Simulation summary

formula & space group & system & theory & result & measured \\
\hline
Ni4TaH4 & I4/m, no. 87 & - & PBEsol & bulk modulus 201 GPa & - \\
NdOs2 & P63/mmc & - & r²SCAN & current spin polarization P (majority minus minority) 0.00 %; minimum plasma frequency over all directions 3.84 eV; ω_p (maximum over directions) 3.90 eV; ρλ product 11.6 10⁻¹⁶ Ω m²; best-axis resistivity scaling figure of merit ρ_0 × λ 10.8 10⁻¹⁶ Ω m²; resistivity–mean free path product along the least favorable axis 12.0 10⁻¹⁶ Ω m² & - \\
In4BaTe7 & P4/mbm, no. 127 & - & r2SCAN+rVV10 & total magnetic moment per atom 0.00 μB/atom & - \\
Sc2IrAl & Fm-3m & spin-orbit: if heavy & the Boltzmann equation for a metal (on r2SCAN's electron-phonon coupling, with PBEsol's spin-orbit correction) & phonon-limited electrical resistivity at room temperature (r2SCAN, including any spin-orbit correction) 51.15 μΩ-cm; minimum over directions of the phonon-limited resistivity ρ at room temperature (r2SCAN, with SOC correction if any) 51.15 μΩ-cm; r2SCAN electrical resistivity anisotropy ratio (max/min, including any SOC correction) 1.00; electronic mean free path ℓ at room temperature from r²SCAN, with any spin–orbit coupling correction included 6.5 nm; Drude relaxation time at room temperature 15.3 fs; ρ(300 K) for 8 nm × 8 nm wire (r2SCAN, SOC-corrected where applicable) 74.5 μΩ-cm & - \\
TiZnDy6O12 & Cm, no. 8 & (010) surface plane & r²SCAN & surface energy σ 1.48 J m-2 & - \\
GaLu6La2 & I4/mmm, no. 139 & - & r²SCAN & shear modulus 26 GPa; E-modulus 66 GPa & - \\
Al3MgB8 & P6/mmm, no. 191 & - & r²SCAN & volume 8.7 Å³ per atom & - \\
Ag7AsSe2S4 & P213, no. 198 & - & HSE06 & theoretical direct band gap 1.31 eV & - \\
W6BeO12 & R3, no. 146 & - & r2SCAN, at 300 K with vibrations & vibrationally corrected r²SCAN volume at room temperature 12.28 Å³ per atom & - \\
moly disilicide & Pnma, no. 62 & - & r²SCAN & ΔE_f -0.46 eV per atom & MoSi2 (I4/mmm): formation enthalpy -132 kJ/mol (298 K, Knudsen effusion) \\
VHoB4 & Cmmm, no. 65 & - & r²SCAN & mass density 7.25 g cm⁻³; formation energy with respect to competing phases -33 meV atom⁻¹; DOS at the Fermi level 0.17 per eV per atom & - \\
Ir7SnCuBi4Se11 & R3, no. 146 & temperature: 600, bands: hse06, carriers: electrons, doping: 19 & strained cells' levels (r2SCAN, without spin-orbit coupling) & electron DP constant 3.6 eV & - \\